Computed values

compound, space group, system, method, mean atomic volume [Å³ per atom], measured
In4ZnCdO8, F-43m, -, r²SCAN, 13.4, -
SnCsClI2, Pmmm, -, PET-OMAD-S (machine-learned potential), 40.5, -
MgSc7, P-6m2, +1.2% biaxial strain in the (0001) plane, PET-OMat-S (machine-learned potential), 24.9, -
hexagonal lanthanum(III) chloride, P63/m, -, GGA-PBEsol, 25.7, -
PdNi3Sn2Si2, Pm, -0.5% biaxial strain in the (001) plane, WC, 15.3, -
ZnSiO3, R32, +3% uniaxial strain along [11-20], rigid-ion Morse (force field), 9.1, unstrained ZnSiO3 (C2/c): volume = 11.05 Å³/atom (diffraction)
Ge3ZrO8, P-4m2, -, DFT-LDA, 9.9, -
In8Sb7As, Fmm2, -, GGA-PBEsol, 33.8, -
Al5PAs2Sb2, Cm, -, GGA-PBE, 25.4, -
rhombohedral silver bismuth selenide, -, (11-20) in-plane biaxial strain of +1.2%, GGA-PBEsol, 24.7, unstrained AgBiSe2 (R-3m): volume = 24.77 Å³/atom (diffraction)
Fe2Mn3O5, R-3m, -, GGA-PBE, 10.5, -
GaAlB2N4, P1, P1 order with 58% unlike pairs, PET-MAD-S 1.6 (machine-learned potential), 8.9, -